First-principles data

Formula; Symmetry; System; Theory; Result; lab value
NaMnInS3; R3m; -; r2SCAN; mean atomic volume 21.1 Å3/atom; -
KLiF2; #129; -; HSE06; theoretical energy gap 8.90 eV; -
SrCuScSe3; #63; -; HSE06; theoretical smallest direct gap 1.82 eV; -
Tl2Cd3Te4; P42/nnm; -; PBEsol; mean atomic volume 32.0 Å3/atom; -
Mn3(AsO4)(OH)4; Pnma; -; r2SCAN+U; mean atomic volume 10.5 Å3/atom; volume 10.31 Å³/atom (293 K, diffraction)
NiF3; R-3; double counting: following, kelvin: 600; PBEsol+DMFT at 600 K, paramagnetic; "energy gap from paramagnetic DMFT 4.1 eV; maximum persistent local magnetic moment along one axis in the paramagnetic state (DMFT) 3.7 μ_B"; -
NiCoAl2O6; #146; -; r2SCAN+U; theoretical energy gap 1.03 eV; -
TlGaSnSe4; #3; -; r2SCAN; net magnetic moment μ 0.00 μB per atom; -
Mn3SiO8; #3; -; r2SCAN+U; net magnetic moment μ 0.00 μB per atom; -
BaFe2P4; #139; -; r2SCAN; mean atomic volume 17.8 Å3/atom; -
K3ZrBBr10; #161; -; r2SCAN; net magnetic moment μ 0.00 μB per atom; -
Fe2Co4BeB2; #140; -; r2SCAN; "maximum local magnetic moment 2.53 μ_B; magnetization 1.55 T; Fermi-level spin polarization magnitude 63 %; ferromagnetic stabilization energy relative to the lowest competing magnetic order 59 meV per magnetic atom"; -
MnVS2; #166; -; r2SCAN; theoretical smallest direct gap 0.37 eV; -
ZnFeI2F2; I4122; -; r2SCAN+U; "crystal density 5.30 g/cm3; energy relative to competing phases 165 meV atom⁻¹"; -
MgAuGa2; #194; -; r2SCAN; net magnetic moment μ 0.00 μB per atom; -
Cr4AlGeC2; #187; -; r2SCAN; "maximum local magnetic moment 1.89 μ_B; Fermi-level spin polarization magnitude 39 %"; -